Simulation summary

ordered In$_{0.5}$Al$_{0.5}$N (P3m1, No. 156) (+1% isotropic strain within the (0001) plane) was studied in PBE+D3(BJ) (remark: doubtful), where its mean electronic dielectric constant ε$_∞$ equals 6.176.
fluorite MgF$_2$ (uniaxially strained by -2% along [110]) was studied in vdW-DF-cx, where its CBM effective mass equals 0.49 mₑ.
GeMnO3 (R-3) was studied in DFT-LDA, where its atomic volume equals 12.2 Å^3/atom. Experimentally, GeMnO3 (Pbca) has a volume of 12.07 Å³/atom (diffraction).
Within GGA-PBE, GaAlO$_3$ (R3c, No. 161) (+1.2% isotropic strain within the (0001) plane) is found to have a computed E$_{gap}$ of 3.77 eV. In experiments on GaAlO3 (alloy, R-3c), the band gap is 6.45 eV (film, XPS energy-loss onset).